DFT results

Formula & Symmetry & Case & Functional & Remark & Result & lab value \\
\hline
Zr3Al & P63/mmc & - & PET-OMAD-S (machine-learned potential) & - & formation energy -0.29 eV/atom & - \\
rock-salt PbTe & - & (001) slab, 19.7 Å thick film & PBE & - & mean distance to the nearest neighbour 3.120 Å; distance between the film's outermost nuclei 16.49 Å; shortest distance between two atoms 3.070 Å & - \\
BiCl2F2Na & P4mm & S-on-Cl substitution (next to 4 Bi, 4 Cl, 4 F and 1 Na), on 1 of 8 sublattice sites & PBE & - & net spin moment of the cell 1 μB; largest spin moment on one atom 0.404 μB & - \\
Al2AsIn2Sb3 & Pm & - & r²SCAN & - & computed widest gap near the Fermi level 0.515 eV; computed gap between filled and empty levels 0.515 eV & - \\
Al2AsP & Pmn21 & (100) slab, 3.9 Å thick film & WC & - & ionization energy 5.83 eV & - \\
AlIn3P4 & Pmm2 & - & HSE06 & - & computed widest gap near the Fermi level 1.850 eV; computed gap between filled and empty levels 1.850 eV & AlIn3P4 (alloy, P63mc): band gap = 2.05 eV (nanostructure, 300 K, cathodoluminescence) \\
GaAlBi2 & P-4m2 & Ge substituting for Ga, 1 in 8 & PBEsol & doubtful & substitution energy 0.55 eV & - \\
Sn3SSe5 & R3 & - & RPBE+D3 & - & mean electron effective mass 0.28 m_e & - \\
CoCu & P2/m & (001) surface, 18.2 Å film & WC & - & density of states within about 0.2 eV of the Fermi level 0.867 states/eV per atom; spin polarisation near the Fermi level -62.86 %; largest spin moment on one atom 1.688 μB & - \\
Sc2TiSiO7 & Cm & - & rigid-ion Morse (force field) & - & lowest optical phonon at the zone centre (negative if imaginary) 31.42 cm⁻¹ & - \\
ZnHgIn4S8 & F-43m & - & PBE & - & mean electron effective mass 0.08 m_e & - \\
Li2NbO6Ta & R3 & neutral Nb vacancy, relative to the pure elements, supercell of 40 atoms & PET-OMat-S (machine-learned potential) & - & formation energy 16.44 eV & - \\
γ-Cl8Na2Ti3 & - & neutral Na vacancy (site 1 of 2), relative to the pure elements, supercell of 26 atoms & r²SCAN & - & formation energy 1.52 eV & - \\
AlCTaTi & R3m & (11-20) slab, 9.2 Å thick film & PBE & - & work function 3.57 eV & - \\
InKS2 & R-3m & (11-20) slab, 5.9 Å thick film & PBE0@PBE & - & computed smallest direct gap 3.460 eV & - \\
YCo5 & P6/mmm & Fe substituting for Co (6-fold site), 10% Fe & PBE & - & density of states within about 0.4 eV of the Fermi level 1.306 states/eV per atom; spin polarisation near the Fermi level -67.62 %; net spin moment of the cell 15.39 μB; largest spin moment on one atom 2.548 μB & - \\
Pt3SSe5 & Cm & As-on-Se substitution (site 5 of 5), on 1 of 15 sublattice sites & PET-OMAD-S (machine-learned potential) & doubtful: it includes the strain energy of another functional's geometry & substitution energy 0.10 eV & - \\
BaO2Sn & P21/c & - & PBEsol & - & volume 19.4 Å³/atom & - \\
ZnSiO3 & R32 & - & HSE06@PBE & - & computed widest gap near the Fermi level 5.268 eV; computed gap between filled and empty levels 5.268 eV & - \\
S3Se5Sn4 & Cm & - & r2SCAN+D3(BJ) & - & hole mass (harmonic mean over directions) 0.911 m_e & - \\
zinc-blende BP & - & (110) slab, 11.2 Å thick film & r²SCAN & - & mean distance to the nearest neighbour 1.932 Å; distance between the film's outermost nuclei 9.886 Å; shortest distance between two atoms 1.890 Å & - \\
alpha-Ga2O3 & R-3c & (0001) surface, 6.7 Å film & LDA & doubtful: it includes the strain energy of another functional's geometry & surface energy 1.79 J/m2 & - \\
vacancy-ordered double perovskite Cs2I6Te & - & (111) slab, 6.7 Å thick film & r²SCAN & - & mean distance to the nearest neighbour 3.187 Å; distance between the film's outermost nuclei 3.432 Å; shortest distance between two atoms 2.963 Å & - \\
AlAs2Ga2Sb & Pmn21 & (100) slab, 4.1 Å thick film & PBEsol & - & electron affinity 3.76 eV & - \\